Calculated properties

Compound	Symmetry	Case	Theory	Remark	Result	experiment
MgMoMn2B4	No. 47	-	SevenNet-l3i5 (machine-learned potential)	-	atomic volume 9.7 Å³ per atom	-
ScTiMn2	No. 123	-	r2SCAN-L	doubtful	DOS near EF (about ±0.2 eV) 1.015 states/eV per atom; average band velocity magnitude at EF 2.839 10⁵ m/s; spin polarisation of the electronic states near the Fermi level -74.03 %; maximum spin magnetic moment on a single atom 1.813 Bohr magnetons	-
monoclinic ScOF	-	-	DFT (PBEsol)	-	atomic volume 11.3 Å³ per atom	volume = 11.46 Å³/atom (diffraction)
Ti2Ni6B	Fm-3m	-	DFT (PBEsol)	-	DOS near EF (about ±0.2 eV) 1.381 states/eV per atom	-
MnTcF6	No. 225	magnetic ordering: ferromagnetic	TASK	doubtful	electron effective mass 6.79 m_e	-
Cd4SeSTe2	No. 82	-	r2SCAN meta-GGA	-	atomic volume 31.0 Å³ per atom	-
TlCdCrBr6	P312	-	SevenNet-l3i5 (machine-learned potential)	-	atomic volume 34.4 Å³ per atom	-
MoCo2Ti	I4/mmm	at 10 GPa	MS0	-	DOS near EF (about ±0.2 eV) 1.058 states/eV per atom; average band velocity magnitude at EF 3.520 10⁵ m/s	-
Ag	No. 229	-	optB88-vdW	-	DOS near EF (about ±0.2 eV) 0.281 states/eV per atom; average band velocity magnitude at EF 13.91 10⁵ m/s	-
TlNiRhCl6	P-31m	-	HSE06 hybrid DFT	-	maximum spin magnetic moment on a single atom 1.640 Bohr magnetons	-
TiO2	I41/amd	-	PBE0	-	calculated E_gap 5.70 eV	TiO2 (phase not stated): band gap = 3.2 eV (bulk)
Zr6C2N	No. 162	-	DFT-LDA	-	DOS near EF (about ±0.2 eV) 0.915 states/eV per atom	-